Computed values

Formula; Symmetry; expt.; Theory; Mean atomic volume [Å^3/atom]
InMg2; P-62m; -; r²SCAN; 22.6
SnNa4O4; P-1; volume = 15.05 Å³/atom (293 K, diffraction); r²SCAN; 14.8
AlIrSc; Cmcm; -; r²SCAN; 17.2
RbKAs; R-3m; -; r²SCAN; 35.8
AuCuAgY3Te6; P1; -; HSE06; 31.1
Si12BC11; P3m1; -; r²SCAN; 10.5
PbCs2Ge; I41/a; -; r²SCAN; 43.7
Zn2Ni11O13; Immm; -; r2SCAN+U; 9.2